{"compound": "BiBa₄Li₄Sb₃", "space_group": "I4mm", "method": "PBEsol", "mean atomic volume [Å³ per atom]": 30.3}
{"compound": "Ag2Al7", "space_group": "P-31m", "method": "r2SCAN", "mean atomic volume [Å³ per atom]": 16.2}
{"compound": "SnFe₈Ta₃", "space_group": "R3m", "method": "PBEsol", "mean atomic volume [Å³ per atom]": 12.8}
{"compound": "Ni₂PtPd₃Fe₃", "space_group": "Cm", "method": "EAM (force field)", "mean atomic volume [Å³ per atom]": 12.9}
{"compound": "Sc₆GeTe₂S₃", "space_group": "C2", "method": "r2SCAN", "mean atomic volume [Å³ per atom]": 20.9}
{"compound": "ThSi2-type YSi2", "space_group": "I41/amd", "method": "r2SCAN", "mean atomic volume [Å³ per atom]": 19.2, "expt.": "YSi2 (P6/mmm): volume = 17.71 Å³/atom (diffraction)"}
{"compound": "CuCo₅Pt₂", "space_group": "Cmmm", "method": "MACE-MPA-0 (machine-learned potential)", "mean atomic volume [Å³ per atom]": 12.4}
{"compound": "CaPdSn2", "space_group": "Cmcm", "method": "r2SCAN", "mean atomic volume [Å³ per atom]": 23.3}
{"compound": "SnHfO₄", "space_group": "P2/c", "method": "SevenNet-0 (machine-learned potential)", "mean atomic volume [Å³ per atom]": 12.4}
{"compound": "Ni₂Co₄FeHf₂", "space_group": "C2", "method": "PBEsol", "mean atomic volume [Å³ per atom]": 12.3}
{"compound": "HfB", "space_group": "Cmcm", "method": "PET-OMat-S (machine-learned potential)", "mean atomic volume [Å³ per atom]": 13.0}
{"compound": "PdCuSr₂", "space_group": "Cm", "method": "PET-MAD-S 1.6 (machine-learned potential)", "mean atomic volume [Å³ per atom]": 32.3}